DFT results

compound; symmetry; experiment; functional; remark; bulk modulus B [GPa]
NaCl-type gallium nitride; -; bulk modulus = 208 GPa (NaCl type, bulk material, high-pressure phase, high-pressure X-ray diffraction); MACE-MPA-0 (machine-learned potential); -; 202
ZrMoN2; C2/m; -; PET-MAD-S 1.6 (machine-learned potential); -; 247
hexagonal Cu10LaSr; P6/mmm, #191; -; SevenNet-0 (machine-learned potential); -; 91
Ti2IrPdSi4; Pm; -; PET-OMat-S (machine-learned potential); -; 147
rocksalt tin telluride; Fm-3m, #225; bulk modulus = 37.8 GPa (isotropic average of measured elastic constants); DFT (r2SCAN); -; 44
γ-germanium nitride; -; bulk modulus = 296 GPa (γ); DFT (PBE); -; 212
CuAu-ordered Ga2SbAs; P-4m2, #115; -; DFT (PBE); -; 51
monoclinic In5BP6; Cm, #8; -; PET-OMat-S (machine-learned potential); -; 67
hexagonal Co2Zn9Ca; P6/mmm, #191; -; PET-OMat-S (machine-learned potential); doubtful: it relaxed to a cell whose proportions differ from the given one's by over 8%; 52
tetragonal HgCdS2; P-4m2, #115; -; PBE+D3(BJ); -; 58
rhombohedral IrCoV2Si8; R3m, #160; -; PET-OMat-S (machine-learned potential); -; 140
cubic Zn3V; Pm-3m, #221; -; DFT (PBE); -; 120
W5MoN6; P-6m2; -; PET-OMat-S (machine-learned potential); -; 361
L12 Ag3Au; Pm-3m, #221; -; CHGNet 0.3.0 (machine-learned potential); -; 85
YTe; P63/mmc; YTe (phase not stated): bulk modulus = 67 GPa; DFT (PBE); -; 60
monoclinic Sc3InO6; Cm, #8; -; SevenNet-0 (machine-learned potential); -; 138
trigonal Cr5P4I4; P3m1, #156; -; SevenNet-l3i5 (machine-learned potential); -; 40
trigonal In2Pd2AuNi; P3m1, #156; -; SevenNet-0 (machine-learned potential); -; 126
tetragonal Ta2LiRbO6; P4/mmm, #123; -; SevenNet-l3i5 (machine-learned potential); -; 191
cubic Rh4ZnCaO8; F-43m, #216; -; MACE-MPA-0 (machine-learned potential); -; 150
monoclinic Te8O; C2, #5; -; DFT (PBEsol); -; 35
SiSn; P-6m2; -; GFN1-xTB (tight binding); -; 69
monoclinic AlScY2N4; P2/m, #10; -; PET-OMAD-S+D3(BJ) (machine-learned potential); -; 188
ScInN2; P4/mmm; -; DFT (PBE); -; 178
monoclinic NiTiGeSi; Pm, #6; -; PET-OMat-S (machine-learned potential); -; 126
face-centered cubic titanium; -; Ti (hcp, P63/mmc): bulk modulus = 110 GPa; DFT (PBEsol); -; 114
cubic calcium metasilicate perovskite; -; bulk modulus = 232 GPa (cubic perovskite, extrapolated to zero pressure, with K' = 4.8, multiple-anvil P-V-T); DFT (PBEsol); -; 231
rhombohedral Zn4MgO5; R-3m, #166; -; SevenNet-l3i5 (machine-learned potential); -; 168
LuAuSn; F-43m; -; DFT (PBE); -; 84
NaPb; Pm-3m; -; DFT (PBE); -; 24
CdSiCS; P3m1; -; DFT (PBEsol); -; 122
cubic vanadium; Im-3m, #229; bulk modulus = 158 GPa; CHGNet 0.3.0 (machine-learned potential); -; 161